First-principles data

Cu2SiS3 (Imm2)
functional: r²SCAN+D3(BJ)
computed minimum direct energy gap: 0.451 eV
observed: Cu2SiS3 (Cc): band gap 2.56 eV (powder)

B2PSb (R3m), +4.5% biaxial strain in the (0001) plane
functional: HSE06
computed minimum direct energy gap: 1.495 eV

Bi2Ca3 (No. 164)
functional: PBE0
computed minimum direct energy gap: 1.385 eV

BaGaInS4 (P4/nbm)
functional: LMBJ
computed minimum direct energy gap: 3.805 eV

AlGaBP3 (No. 156)
functional: HSE06
computed minimum direct energy gap: 1.937 eV

LiGaSeS (I212121)
functional: LDA
computed minimum direct energy gap: 2.422 eV

Ca4PCl5 (C2/m), -1% uniaxial strain along [100]
functional: DD-PBE0
computed minimum direct energy gap: 3.929 eV

Al3PAs2 (No. 119), +2% biaxial strain in the (001) plane
functional: TPSS
computed minimum direct energy gap: 1.872 eV